Computed values

We ran GW (G0W0 from PBEsol) on AgCu7O4 in C2/m and found that its theoretical minimum vertical band gap is 1.069 eV.
We ran PBE on MgCd2Se3 in I-4m2 and found that its theoretical minimum vertical band gap is 1.075 eV.
When ordered MoS₁.₂₅Se₀.₇₅ in Pm, No. 6 (-2.4% isotropic strain within the (001) plane) is calculated with GLLB-SC, the theoretical minimum vertical band gap is 1.477 eV.
We ran PBE on ordered Cd₀.₅Zn₀.₅Se in P3m1, No. 156 and found that its theoretical minimum vertical band gap is 0.620 eV. In experiments on Cd0.5Zn0.5Se (alloy, F-43m), the band gap is 2.1 eV (experimental value quoted from Adachi's 2009 compilation).
We ran GW (G0W0 from PBE) on BaSnS₂ (barium tin sulfide) in R3̄m, No. 166 and found that its theoretical minimum vertical band gap is 2.012 eV. When BaSnS2 (monoclinic, P21/c) is measured, the band gap is 2.4 eV.
When ordered CuIn₀.₅Ga₀.₅O₂ in P6̄m2, No. 187 is calculated with PBE, the theoretical minimum vertical band gap is 0.791 eV.
When Hf₂SiN₄ in Cc, No. 9 (at the lattice parameters of Ge₂SiN₄) is calculated with HSE06@PBE, the theoretical minimum vertical band gap is 1.718 eV.
When Ge₂HfN₄ in Cc, No. 9 is calculated with PBEsol, the theoretical minimum vertical band gap is 1.532 eV.